DFT results

formula & space group & system & theory & remark & result & experiment \\
\hline
Fe5Ni7 & C2/m, #12 & - & r2SCAN+DMFT at 600 K with a fixed double counting, paramagnetic, from the conductivity under 0.5 eV & - & plasma energy of the conductivity under 0.5 eV by DMFT 5.21 eV & - \\
Sc3S4 & Cmmm, #65 & - & r²SCAN & - & density 3.13 g/cm³; energy above competing phases 6 meV/atom; cohesive energy 5.63 eV/atom; states at Fermi level 0.26 per eV per atom & - \\
HfGeS & P4/nmm, #129 & - & r2SCAN+rVV10, for the best-conducting or the mean polarisation & above a zero of ε1 at 1.19 eV that is too damped to count & energy of the lowest plasmon for the best-conducting or the mean polarisation 20.08 eV & - \\
LiCl & P6_3mc, #186 & - & HSE06 & - & formation energy -2.0 eV/atom & LiCl (Fm-3m): formation enthalpy = -408.5 kJ/mol (compiled standard enthalpy) \\
Ag2ZnSiS4 & Pc, #7 & - & r²SCAN & - & volume 21 Å³/atom & - \\
Ag3Hg2In3Te8 & P-4 & - & r2SCANh & - & net magnetic moment 0.0 μB/atom & - \\
AgZn2InSe4 & I-42m, #121 & temperature: 300, mass of: Ag, mass: 63.5 & Boltzmann equation in r2SCAN, with Ag's mass set to 63.5 & - & mean lattice thermal conductivity at 300 K by the Boltzmann equation in r2SCAN, with one element's mass changed 3.42 W/(m K); lattice thermal conductivity in its best direction at 300 K by the Boltzmann equation in r2SCAN, with one element's mass changed 3.52 W/(m K); lattice thermal conductivity in its worst direction at 300 K by the Boltzmann equation in r2SCAN, with one element's mass changed 3.23 W/(m K); ratio of the best direction's lattice thermal conductivity to the worst's at 300 K by the Boltzmann equation in r2SCAN, with one element's mass changed 1.09; mean lattice thermal conductivity with one isotope of each element at 300 K by the Boltzmann equation in r2SCAN, with one element's mass changed 3.45 W/(m K); mean width of the phonons, as a share of their frequency, at 300 K by the Boltzmann equation in r2SCAN, with one element's mass changed 2.53 % & - \\
LiFe2F6 & P4_2nm, #102 & - & Boltzmann equation in r2SCAN+U & without scattering by spins & ratio of the best direction's lattice thermal conductivity to the worst's at 300 K by the Boltzmann equation in r2SCAN+U 1.30; lattice thermal conductivity in its worst direction at 300 K by the Boltzmann equation in r2SCAN+U 2.75 W/(m K); mean lattice thermal conductivity in r2SCAN+U at 300 K 3.31 W/(m K) & - \\
Sc2GeTe4 & C2/m & - & HSE06 & - & calculated band gap 1.5 eV & - \\
V3BO6 & Pnma, #62 & - & r²SCAN & - & volume 9 Å³/atom & - \\
InAsO3 & R3m, #160 & - & r2SCAN+rVV10 & - & shear modulus 26 GPa; Young's modulus 70 GPa & - \\
C40 NbSi2 & P6_222, #180 & - & r²SCAN & - & density 5.67 g/cm³; energy above competing phases -124 meV/atom; cohesive energy 5.78 eV/atom; states at Fermi level 0.34 per eV per atom & density = 5.7 g/cm³ (hexagonal, 298 K) \\
K5Bi2As2 & C2/m, #12 & - & r2SCAN+rVV10 & - & shear modulus 10 GPa; Young's modulus 25 GPa & - \\
Sb4SiS7 & P-3m1, #164 & - & BSE on r2SCAN & - & linear dichroism of the S K edge 0.19 Mb; depth of the S K edge's first peak under the conduction band by the Bethe-Salpeter equation -0.7 eV & - \\
Tl3Mn2F7 & I4/mmm, #139 & - & HSE06 & - & calculated band gap 3.9 eV & - \\
Ni4Sn & Imma, #74 & (121) facet & r²SCAN & - & work function 4.7 eV & - \\
Sc4TiNi5 & P4/mmm, #123 & (110) facet, no spin & r²SCAN & - & surface energy 1.5 J/m2 & - \\
Sc5SeS4 & R-3m & - & linear response in PBEsol & - & electron-phonon coupling λ 0.70 & - \\
Ta2Ru & I4/mmm, #139 & (110) facet & r²SCAN & - & surface energy 2.7 J/m2 & - \\
thortveitite-type Sc2Si2O7 & - & temperature: 300 & r²SCAN & - & lattice thermal conductivity along c at 300 K by the Boltzmann equation in r2SCAN 10.42 W/(m K) & thermal conductivity = 9.3 W/(m K) (polycrystal, 295 K, steady-state thermoreflectance) \\
Ag2CuFeO4 & P2/m, #10 & temperature: 300, grain: 1 & r2SCAN+U & - & share of the heat-carrying phonons' scattering that is by four-phonon collisions at 300 K by the Boltzmann equation in r2SCAN+U 18.0 %; free path beyond which half of the heat is carried at 300 K by the Boltzmann equation in r2SCAN+U 47.7 nm & - \\
Hg2SnSe4 & I-4, #82 & - & HSE06 & - & calculated least direct gap 1.01 eV & - \\
NaCl-type BaO & - & - & PBE0 & without LO-TO splitting & highest zone-center phonon frequency 100 cm-1 & highest zone-centre phonon = 146 cm⁻¹ (infrared TO mode) \\
Ta2C & Pbcn & - & r²SCAN & - & net magnetic moment 0.0 μB/atom & - \\
CdMoN2 & P63mc & - & r2SCANh & - & density 8.34 g/cm³; energy above competing phases 166 meV/atom & - \\
BaSn4O9 & P321, #150 & - & HSE06 & - & calculated least direct gap 3.71 eV; density 5.57 g/cm³; energy above competing phases 121 meV/atom & - \\
Ta7W & R-3m, #166 & - & r2SCAN+rVV10 & - & density 17.13 g/cm³; energy above competing phases 14 meV/atom; cohesive energy 8.37 eV/atom; states at Fermi level 1.11 per eV per atom & - \\
rhombohedral Al4C3 & R-3m, #166 & temperature: 300 & Boltzmann equation in PET-MAD, on a structure that the potential relaxed and DFT didn't & - & mean lattice thermal conductivity at 300 K by the Boltzmann equation in a learned potential 29.64 W/(m K); lattice thermal conductivity in its best direction at 300 K by the Boltzmann equation in a learned potential 30.36 W/(m K); lattice thermal conductivity in its worst direction at 300 K by the Boltzmann equation in a learned potential 28.20 W/(m K); ratio of the best direction's lattice thermal conductivity to the worst's at 300 K by the Boltzmann equation in a learned potential 1.08; mean lattice thermal conductivity with one isotope of each element at 300 K by the Boltzmann equation in a learned potential 29.69 W/(m K); mean width of the phonons, as a share of their frequency, at 300 K by the Boltzmann equation in a learned potential 1.10 % & - \\
BaSr3Ti4O12 & I4mm, #107 & - & r2SCANh & - & formation energy -3.5 eV/atom & - \\
RbTiTaO5 & Pnma, #62 & - & HSE06 & - & calculated band gap 4.8 eV & - \\
Ni2Ge & P6_3/mmc, #194 & - & r²SCAN & - & root-mean-square Fermi velocity 4.48 10⁵ m/s; plasma frequency along a 5.72 eV; plasma frequency along b 5.72 eV; plasma frequency along c 4.17 eV & - \\
Cu2TiTe3 & C2/m & - & r²SCAN & - & calculated band gap 0.0 eV & - \\